Experiment gives BiFeO3 (R3c) an ordered moment of 3.9 μB (for Fe, give or take 0.2, including the spin that spreads onto neighbouring oxygen, at 5 K, by inelastic neutron scattering, on a single crystal). When rhombohedral BiFeO3 (R3c) (+2% biaxial strain in the (10-10) plane) is calculated with MS-B86bl, the maximum spin magnetic moment on a single atom is 3.911 μ_B.
As measured, GeMgO3 (Pbca) has an optical gap of 5.68 eV (polycrystal, 295 K, diffuse reflectance). We ran LDA (VWN) on monoclinic GeMgO$_{3}$ (P2$_{1}$/m) and found that its calculated min. direct gap is 3.450 eV.
We ran r2SCAN+D4 on tetragonal ordered AgBr$_{0.2}$I$_{0.8}$ (I4/mmm) (+2% biaxial (110) strain at constant perpendicular cell length) and found that its energy relative to the unstrained structure is 5.960 meV per atom and its mean in-plane stress (negative in compression) is 1.625 GPa.
When SrPt3Ga2 (P6/mmm) is calculated with hybrid DFT (HSE06), the N(E) within ~0.2 eV of E$_{F}$ is 0.228 states/eV per atom.
We ran MGGAC on tetragonal AlIn$_{6}$Zr (P4/mmm) (with the lattice vectors of MgZrIn$_{6}$) and found that its N(E) within ~0.2 eV of E$_{F}$ is 0.355 states/eV per atom.
We ran PET-OMAD-S (machine-learned potential) on tetragonal CuGa$_{2}$LiSe$_{4}$ (I$\bar{4}$2m) ([100] axis strained uniaxially by +1%) (remark: without LO-TO splitting) and found that its highest-frequency Γ mode without LO–TO splitting is 386 cm⁻¹.
We ran hybrid DFT (HSE06) on orthorhombic As$_{2}$BaPd (Cmcm) and found that its N(E) within ~0.2 eV of E$_{F}$ is 0.267 states/eV per atom.
When Y3Au2Ag (P4/mmm) is calculated with DFT-PBEsol, the N(E) within ~0.2 eV of E$_{F}$ is 0.610 states/eV per atom, the polarization-averaged intraband plasma energy is 5.021 eV, the unscreened plasma energy in the basal plane is 5.127 eV, the free-carrier plasma energy in the c direction is 4.803 eV, the (ρλ)_avg over directions is 12.45 10⁻¹⁶ Ω m² and the basal-plane resistivity scaling figure of merit (ρ$_{0λ}$) is 11.98 10⁻¹⁶ Ω m².
When tetragonal GaHfPt$_{6}$ (P4/mmm) is calculated with DFT (r2SCAN), the electron-phonon resistivity at 300 K is 30 μΩ cm.
We ran rigid-ion Morse (force field) on tetragonal ordered Mg$_{0.5}$Zn$_{0.5}$O (P$\bar{4}$m2) (under biaxial strain of -4.5% in the (001) plane) and found that its energy relative to the unstrained structure is 13.75 meV per atom and its mean in-plane stress (negative in compression) is -4.553 GPa.
We ran DFT-PBEsol on triclinic BrCl$_{3}$CsOV (P1) (under biaxial strain of -1% in the (100) plane) and found that its energy relative to the unstrained structure is 0.240 meV per atom and its mean in-plane stress (negative in compression) is -0.153 GPa.
As measured, unstrained Cu2S4SiSr (trigonal) has a band gap of 3.4 eV. We ran DFT (r2SCAN) on tetragonal Cu$_{2}$S$_{4}$SiSr (I$\bar{4}$2m) (under biaxial strain of +3.6% in the (001) plane) and found that its calculated band gap E$_{g}$ is 1.2 eV.
We ran MS0 on trigonal GaIn$_{2}$LuN$_{4}$ (P3m1) and found that its atomic volume is 15 Å³ per atom.
We ran HSE12s on rhombohedral CaIPSr (R3m) (with the lattice vectors of SrCaAsI) and found that its calculated band gap E$_{g}$ is 2.5 eV.
When cubic AlMoTi$_{2}$ (Fm$\bar{3}$m) is calculated with DFT-PBEsol, the atomic volume is 16 Å³ per atom.
When In3GaAlP5 (Cm) is calculated with r2SCAN+D3(BJ)-ATM, the directionally averaged hole effective mass (harmonic mean) is 0.247 m0.
We ran DFT (r2SCAN) on Mg2CdZn2S5 (I-4m2) and found that its electron effective mass is 0.24 m0.
When half-Heusler AsCoZr (under biaxial strain of +1.2% in the (001) plane) is calculated with DFT (r2SCAN), the crystal density is 7.524 g/cm3, the mean distance to the closest neighbouring atom is 2.527 angstrom, the distance from zirconium to the closest atom in its first coordination shell is 2.527 angstrom, the d$_{max}$ from Zr to its first coordination shell is 2.527 angstrom and the strain perpendicular to the (001) plane is -0.752 %.
When orthorhombic Ca$_{2}$Si$_{3}$ (Immm) is calculated with DFT-PBEsol, the atomic volume is 20 Å³ per atom.
When Cs2SrF4 (I4/mmm) is calculated with DFT (r2SCAN) (remark: without LO-TO splitting), the highest-frequency Γ mode without LO–TO splitting is 372 cm⁻¹.
When trigonal B$_{7}$GaN$_{8}$ (P3m1) is calculated with DFT (r2SCAN), the crystal density is 4.080 g/cm3, the mean distance to the closest neighbouring atom is 1.585 angstrom, the unit-cell parameter a is 5.279 angstrom, the lattice constant c is 4.341 angstrom, the Ga–neighbour distance averaged over the 4 closest atoms is 1.809 angstrom and the B–neighbour distance averaged over the 4 closest atoms is 1.597 angstrom.
We ran DFT-PBEsol on orthorhombic Ni$_{5}$Pb (Cmmm) (with the lattice vectors of Ni$_{5}$Ge) and found that its N(E) within ~0.2 eV of E$_{F}$ is 1.222 states/eV per atom.
We ran DFT-PBEsol on monoclinic CaNb$_{2}$O$_{6}$ (C2/m) (under biaxial strain of -0.5% in the (001) plane) and found that its calculated band gap E$_{g}$ is 3.7 eV.
As measured, CoTe2 (P-3m1) has a = 3.792, c = 5.414 Å (CdI2 type, high-temperature). As measured, CoTe2 (marcasite, Pnnm) has a density of 8 g/cm³ (from X-ray cell). When 1T-CoTe$_{2}$ is calculated with DFT (r2SCAN), the crystal density is 7.513 g/cm3, the mean distance to the closest neighbouring atom is 2.542 angstrom, the unit-cell parameter a is 3.764 angstrom, the lattice constant c is 5.660 angstrom and the avg. NN distance at the Co site (6 neighbors) is 2.542 angstrom.
When Pt2AuZn (Pmm2) is calculated with WC, the N(E) within ~0.2 eV of E$_{F}$ is 0.429 states/eV per atom and the average band velocity magnitude at E$_{F}$ is 6.111 10⁵ m/s.
When tetragonal PPt$_{5}$Sn (P4/mmm) is calculated with vdW-DF3-opt1, the calculated band gap E$_{g}$ is 0.0 eV.
When Pt3SSe3Te2 (P3m1) is calculated with HSE06+D3(BJ) (remark: doubtful: it relaxed to a cell whose proportions differ from the given one's by over 8%), the formation energy from the elements is -0.4 eV/atom.
When tetragonal CIn$_{4}$N$_{2}$O (I$\bar{4}$2m) is calculated with DFT (r2SCAN), the atomic volume is 16 Å³ per atom.
We ran PBEsol+DMFT on tetragonal Hf$_{2}$RhZr (P4/mmm) and found that its maximum dynamically screened moment of a d shell in the paramagnetic state is 0.058 μ_B, its largest instantaneous d-shell magnetic moment is 1.231 μ_B and its quasiparticle mass enhancement factor m*/m$_{b}$ is 1.025.
When trigonal MgS$_{5}$SeZn$_{5}$ (P3m1) is calculated with DFT-PBEsol, the θ$_{D}$^el is 329.2 K.
When orthorhombic AgBaCaIrN (Imma) (under biaxial strain of -1% in the (001) plane) is calculated with BEEF-vdW, the N(E) within ~0.2 eV of E$_{F}$ is 0.446 states/eV per atom, the energy relative to the unstrained structure is 2.668 meV per atom and the mean in-plane stress (negative in compression) is -1.855 GPa.
We ran r2SCAN+rVV10 on monoclinic BrCl$_{2}$Tl (Cm) (1.5 GPa) and found that its atomic volume is 27 Å³ per atom.